Calculated properties

Rb2VI3F (space group Immm) (on the lattice of K2VI3F) was studied in r2SCAN (remark: without LO-TO splitting), where its highest Γ-point phonon frequency equals 335 cm-1. Within r2SCAN, K2InBiI6 (space group R-3) (remark: without LO-TO splitting) is found to have a highest Γ-point phonon frequency of 109 cm-1. Within PBEsol, intermetallic Al3Ni2 (space group Immm, No. 71) (remark: without LO-TO splitting) is found to have a highest Γ-point phonon frequency of 367 cm-1. ordered Cd0.75Zn0.25Se0.25Te0.75 (space group Cm, No. 8) was studied in PBEsol (remark: without LO-TO splitting), where its highest Γ-point phonon frequency equals 188 cm-1. In2Ga4P3Bi3 (space group P3m1, No. 156) was studied in PET-OMat-S (machine-learned potential) (remark: without LO-TO splitting), where its highest Γ-point phonon frequency equals 316 cm-1. Within HSE06, AgTeF6 (space group Fm-3m, No. 225) (remark: without LO-TO splitting) is found to have a highest Γ-point phonon frequency of 495 cm-1. yttrium ruthenium gallium carbide (YRu2Ga2C) (space group P4/mmm, No. 123) was studied in PBEsol (remark: without LO-TO splitting), where its highest Γ-point phonon frequency equals 526 cm-1. Within MACE-MPA-0 (machine-learned potential), Sn3HfS5Se3 (space group R3m, No. 160) (remark: without LO-TO splitting) is found to have a highest Γ-point phonon frequency of 305 cm-1. Si3C2 (space group Cm, No. 8) was studied in PET-OMAD-S (machine-learned potential) (remark: without LO-TO splitting), where its highest Γ-point phonon frequency equals 975 cm-1. 2H-TaS2 (space group P63/mmc) (+3% uniaxial strain along [11-20]) was studied in rev-vdW-DF2 (remark: without LO-TO splitting), where its highest Γ-point phonon frequency equals 392 cm-1. As measured, unstrained TaS2 (2H, P63/mmc) has a highest zone-centre phonon of 404 cm⁻¹ (single crystal, 300 K, Raman spectroscopy). orthorhombic VInO4 (shear strain of +1.5% between the [010] and [001] directions) was studied in PBEsol (remark: without LO-TO splitting), where its highest Γ-point phonon frequency equals 929 cm-1. Experimentally, unstrained VInO4 (Cmcm) has a highest zone-centre phonon of 918 cm⁻¹ (Raman). Within PBEsol, beryllium zinc selenide (Be3ZnSe4) (space group P-43m, No. 215) (under 7.5 GPa) (remark: without LO-TO splitting) is found to have a highest Γ-point phonon frequency of 608 cm-1.